{"formula": "scandium sesquioxide", "sg": "R-3c", "case": "at 15 GPa", "experiment": "Sc2O3 (Ia-3) at ambient pressure: volume = 11.89 Å³/atom (296 K, diffraction)", "xc": "GGA-PBEsol", "cell volume per atom [Å^3/atom]": 10.8}
{"formula": "ordered SnS0.4Se0.4Te0.2", "sg": "Imm2", "case": "+1.5% biaxial strain in the (010) plane", "xc": "GGA-PBEsol", "ΔE vs. the undeformed cell [meV per atom]": 4.175, "mean in-plane normal stress in the tension-positive convention [GPa]": 1.632}
{"formula": "In2N5Sc2Y", "sg": "Cm", "case": "-3% biaxial strain in the (001) plane, other dimensions held", "xc": "MACE-MPA-0 (machine-learned potential)", "ΔE vs. the undeformed cell [meV per atom]": 31.95, "mean in-plane normal stress in the tension-positive convention [GPa]": -14.45}
{"formula": "ordered BaZr0.5Ti0.5O3", "sg": "P4mm", "case": "+2% uniaxial strain along [100], other dimensions held", "xc": "DFT-LDA", "wavenumber of the lowest-lying optical phonon at the Brillouin zone centre (negative if imaginary) [cm-1]": 86.34}
{"formula": "scheelite-type yttrium chromate(V)", "case": "-1% biaxial strain in the (001) plane", "xc": "SCAN", "net magnetization [μB/atom]": 0.17}
{"formula": "Au3Cu5Sb8", "sg": "P-3m1", "case": "-1% biaxial strain in the (0001) plane", "xc": "MACE-MPA-0 (machine-learned potential)", "ΔE vs. the undeformed cell [meV per atom]": 1.499, "mean in-plane normal stress in the tension-positive convention [GPa]": -1.095}
{"formula": "vanadium trichloride", "case": "two-dimensional structure", "xc": "GGA-PBE", "WF [eV]": 5.73}
{"formula": "AsBrZn2", "sg": "R3m", "case": "+1.5% shear strain between [0001] and [1-100]", "xc": "DFT-LDA", "ΔE vs. the undeformed cell [meV per atom]": 0.149, "shearing stress [GPa]": 0.133}
{"formula": "Co8Mo3Ti", "sg": "P-4m2", "xc": "GGA-PBEsol", "N(E) within ~0.4 eV of E_F [states/eV per atom]": 1.592, "spin polarization around the Fermi energy [%]": -10.92, "largest atomic spin magnetic moment [Bohr magnetons]": 0.490}
{"formula": "ordered Mg0.375Cd0.125Zn0.5O", "sg": "Pm", "xc": "GGA-PBE", "calculated bandgap [eV]": 1.24}
{"formula": "CoCdSb2S2", "sg": "Pm", "xc": "SevenNet-l3i5 (machine-learned potential)", "formation energy [eV atom⁻¹]": -0.27}
{"formula": "Sb8Te3Se9", "sg": "Pm", "case": "+0.5% uniaxial strain along [010]", "xc": "PET-OMat-S+D3(BJ) (machine-learned potential)", "cell volume per atom [Å^3/atom]": 27.9}